First-principles data

According to DFT (PBEsol), RuNiSi2 (P21) (-1% uniaxial strain along [001]) has a volume per atom of 11.9 Å³ per atom.

According to PET-OMAD-S (machine-learned potential), Rh1 Ru1 (C2) has a volume per atom of 13.4 Å³ per atom.

At the MACE-MPA-0 (machine-learned potential) level, ordered Sn$_{0.2}$Si$_{0.8}$C (P3m1) shows a volume per atom of 11.6 Å³ per atom.

According to DFT (PBEsol), rutile SnO$_{2}$ (P4$_{2}$/mnm) (-1% uniaxial strain along [100]) has a volume per atom of 12.2 Å³ per atom. Measurements on unstrained SnO2 (P42/mnm) find a volume of 11.91 Å³/atom (diffraction).